When tetragonal BaO2 (space group I4/mmm) is calculated with HISS+SOC, the computed lowest direct band-gap energy E_dir is 4.563 eV. When InAlS2 (space group C2/c) is calculated with DD-RSH-CAM, the computed lowest direct band-gap energy E_dir is 1.472 eV. We ran HSE06@PBE on CaMg2Sb2 (space group P-3m1) (at a pressure of 4 GPa) and found that its computed lowest direct band-gap energy E_dir is 2.035 eV. We ran HSE on CuAlSnSe4 (space group I-4) and found that its computed lowest direct band-gap energy E_dir is 1.799 eV. Experimentally, SiP (Cmc21) at ambient pressure has a band gap of 1.71 eV. When SiP (space group R3m) (at 1 GPa) is calculated with r²SCAN+D3(BJ), the computed lowest direct band-gap energy E_dir is 2.159 eV. In the lab, YNbO4 (C2/c) shows a band gap of 4.4 eV (transmittance). We ran HSE on tetragonal YNbO4 (space group I41/a) and found that its computed lowest direct band-gap energy E_dir is 5.639 eV. When Bi6S2Se2Te5 (space group C2/m) is calculated with OFR2, the computed lowest direct band-gap energy E_dir is 0.697 eV. We ran DFT-LDA on InAl3Ga3P4Sb3 (space group Cm) (-1.5% (001) biaxial strain) and found that its computed lowest direct band-gap energy E_dir is 0.340 eV. We ran HISS+SOC on Pb3HgSn2S6 (space group C2/m) and found that its computed lowest direct band-gap energy E_dir is 0.659 eV. When ordered Mg0.75Cd0.25O (space group C2/m) is calculated with mBJ, the computed lowest direct band-gap energy E_dir is 4.574 eV. When ZnGeS2 (space group P3m1) (using the ZnGeSe2 cell parameters) is calculated with revM06, the computed lowest direct band-gap energy E_dir is 3.725 eV. When Au2S (space group Pn-3m) (at a pressure of 4 GPa) is calculated with QSGW, the computed lowest direct band-gap energy E_dir is 3.794 eV. We ran GGA-PBEsol on alpha-KHF2 (space group I4/mcm) and found that its computed lowest direct band-gap energy E_dir is 7.152 eV. We ran HSE on BaGeTe2 (space group R-3m) and found that its computed lowest direct band-gap energy E_dir is 2.205 eV and its orientationally averaged effective hole mass (harmonic average) is 0.461 mₑ. We ran DD-RSH-CAM on K2NiF4-type Ca2SiO4 and found that its computed lowest direct band-gap energy E_dir is 8.969 eV. When BaPdH6 (space group R-3m) (on the lattice of SrPdH6) is calculated with HSE, the computed lowest direct band-gap energy E_dir is 2.892 eV.